Computed values

crystal	symmetry	system	method	result	experimental value
PtNiGe2	No. 26	-2.4% biaxial strain parallel to (001)	DFT-PBE	unit cell dimension a 3.519 Å; b lattice parameter 5.922 Å; unit-cell edge length c 5.747 Å; crystal density 11.06 g cm⁻³; average nearest-neighbor distance 2.417 Å; minimum first-shell coordination distance d_min of Ge 2.393 Å	-
cubic PbZrO3	Pm-3m	-	DFT-PBE	unit cell dimension a 4.187 Å; crystal density 7.835 g cm⁻³; average nearest-neighbor distance 2.267 Å; minimum distance from Pb to any other atom 2.961 Å	a = 4.16 Å (cubic perovskite, paraelectric, 523 K), density = 7.9826 g/cm³ (cubic perovskite, 520 K, X-ray density from lattice constant)
WMoSe4	No. 187	+2.4% biaxial strain parallel to (0001)	PBE+D3(BJ)	unit cell dimension a 3.358 Å; unit-cell edge length c 12.64 Å; crystal density 8.012 g cm⁻³; average nearest-neighbor distance 2.548 Å; minimum first-shell coordination distance d_min of Se 2.544 Å; longest Se–X distance (X = first-shell neighbor) 2.551 Å	-
La2Y2Ni3O10	No. 139	-	PBE+U	unit cell dimension a 3.819 Å; unit-cell edge length c 27.61 Å	-
dibasic lead sulfate (Pb3SO6)	No. 11	-	rev-vdW-DF2	unit cell dimension a 7.174 Å; b lattice parameter 5.812 Å; unit-cell edge length c 8.138 Å; crystal density 7.530 g cm⁻³; average nearest-neighbor distance 1.879 Å; angle β between the conventional lattice vectors a and c 103.0 degrees	a = 7.168, b = 5.771, c = 8.036 Å (diffraction, on the paper's own axes), density = 7.7 g/cm³ (α, measured density)
ZrTi6PtSi8	No. 6	under uniaxial strain of +2.25% in the [001] direction	DFT-r2SCAN	unit cell dimension a 4.998 Å; b lattice parameter 3.653 Å; unit-cell edge length c 13.41 Å; crystal density 5.414 g cm⁻³; average nearest-neighbor distance 2.484 Å; minimum first-shell coordination distance d_min of Si 2.393 Å	-
Al2Si2O7	Fd-3m	at 6 GPa	DFT-PBEsol	unit cell dimension a 8.953 Å; crystal density 4.112 g cm⁻³; average nearest-neighbor distance 1.793 Å; average distance from the Al site to its 2 nearest neighbors 1.938 Å	Al2Si2O7 (metakaolinite) at ambient pressure: density = 2.6 g/cm³ (298 K)
ScInO3	No. 161	-	DFT-PBEsol	unit cell dimension a 5.410 Å; unit-cell edge length c 14.44 Å; crystal density 5.657 g cm⁻³; average nearest-neighbor distance 2.074 Å; minimum first-shell coordination distance d_min of Sc 2.061 Å; longest Sc–X distance (X = first-shell neighbor) 2.194 Å	-